Calculated properties

Compound; Space group; Case; Method; Remark; Result; observed
CsSnBiBr6; P-31c; -; DFT-PBEsol; -; calculated band gap 2.42 eV; -
Sr2HgGe; P4/mmm; P4/mmm order with 67% unlike pairs; hybrid DFT (HSE06); -; calculated band gap 0.00 eV; -
SrAuO2; C2/m; -; hybrid DFT (HSE06); -; "lattice constant a 7.086 Å; lattice constant b 9.872 Å; lattice constant c 3.639 Å; density 8.262 g/cm³; mean distance to the nearest neighbour 2.157 Å; β of the conventional cell 90.06 °"; -
Hf3Mo2Se9Te; P3m1; at 1 GPa; r²SCAN+rVV10; -; calculated band gap 0.00 eV; -
Mg3Pb4S3Se4; R3m; -; AM05; doubtful: it includes the strain energy of another functional's geometry; formation energy -0.85 eV per atom; -
Li2PdBr6; R-3; -; BEEF-vdW; doubtful; hole mass (harmonic mean over directions) 2.772 m_e; -
TaNbSSe3; P-3m1; at 8 GPa; rVV10; -; "density of states within about 0.4 eV of the Fermi level 0.692 states/eV per atom; shear modulus (Hill average) 28.63 GPa; Young's modulus (Hill average) 78.17 GPa; elastic constant C11 191.2 GPa; elastic constant C12 76.31 GPa; elastic constant C13 47.82 GPa"; -
Ti2NbCo6Ni3; R3m; +0.5% biaxial strain in the (11-20) plane; hybrid DFT (HSE06); -; "energy relative to the unstrained cell 0.805 meV/atom; mean in-plane stress, positive in tension 2.243 GPa"; -
HgGa2Te2Se2; P1; -; DFT (r2SCAN); -; formation energy -0.47 eV per atom; -
AgSbS2; Pnma; -; HSE06+D3; -; "calculated smallest direct gap 2.079 eV; median energy of the optical transitions 4.827 eV"; AgSbS2 (miargyrite, monoclinic, Cc): band gap = 1.72 eV (powder, diffuse reflectance spectroscopy)
Ni2Pt; P-3m1; -; r²SCAN+SOC; -; net magnetic moment 0.59 μB per atom; -
PtNb2Te6; C2/m; -; DFT (LDA); -; density of states within about 0.2 eV of the Fermi level 0.542 states/eV per atom; -
Ti3PtS8; R-3m; +4.5% biaxial strain in the (0001) plane, other dimensions held; GW (G0W0 from HSE06); -; calculated band gap 1.48 eV; -
Sn3CGe2; P-4m2; +1.5% uniaxial strain along [001]; DFT-PBEsol; -; volume 23.9 Å³ per atom; -
Hf3Cr2In3; Immm; spins alternating (001) planes; DFT (r2SCAN); -; net magnetic moment 0.00 μB per atom; -
TeO2 (tellurium(IV) oxide); Ima2; +4.5% shear strain between [001] and [100]; DFT-PBEsol; -; mean electron effective mass 0.46 electron masses; -